Computed values

Sc2RuPt (Fm-3m) | PBEsol | volume 16 Å³/atom
NbTe4 (P4/mcc), +0.75% biaxial strain in the (100) plane | N12 | volume 29 Å³/atom; vs observed: unstrained NbTe4 (P4/mcc): volume 27.67 Å³/atom (diffraction)
CBr3F (Pnma) | rVV10 | mean electron mass 1.01 m_e
Sr2ZrPbO6 (C2/m) | r2SCAN | mean distance from the Pb site to its 6 nearest neighbours 2.162 Å
V4Mo3Cu (P4/mmm) | r2SCAN | reflectance at 589 nm 59.46 % | refractive index at 589 nm 3.579 | extinction coefficient at 589 nm 3.788 | refractive index at 193 nm 0.869 | extinction coefficient at 193 nm 2.745
CuAlS2 (P42/m) | PET-MAD-S 1.6 (machine-learned potential) | volume 24 Å³/atom; vs observed: CuAlS2 (I-42d): volume 18.57 Å³/atom (diffraction)
NaLiNb2S4 (P-3m1) | PET-OMat-S (machine-learned potential) | bulk modulus 76 GPa
WMoS2Se2 (P3m1) | r²SCAN+D3(BJ) | energy of formation -0.8 eV/atom
SnZrS2Se2 (C2/m) | optB88-vdW (remark: without LO-TO splitting) | top optical phonon 297 cm-1
pyrite-type ZnO2, +1.5% uniaxial strain along [111] | PET-MAD-S 1.6+D3(BJ) (machine-learned potential) | energy relative to the unstrained cell 1.174 meV/atom | uniaxial stress, positive in tension 2.720 GPa
CaCrH6 (R-3) | r2SCAN | density of states within about 0.2 eV of the Fermi level 0.131 states/eV per atom | spin polarisation near the Fermi level 8.32 %
SiSn (P63/mmc) | LDA | density of states within about 0.2 eV of the Fermi level 0.510 states/eV per atom | mean Fermi velocity 10.68 10⁵ m/s | energy relative to the P3m1 structure 188.9 meV/atom
Mg3GaSn4 (Pmmm), -1% biaxial strain in the (001) plane | LDA | density of states within about 0.2 eV of the Fermi level 0.434 states/eV per atom
C3H6CrN2O6 (P21/m) | HSE06 | calculated band gap 2.8 eV
ScPd6Pb2 (P-62m) | PBEsol (remark: without LO-TO splitting) | top optical phonon 254 cm-1
V2MoSi2 (P4/mbm) | HSE06 | bulk modulus 225 GPa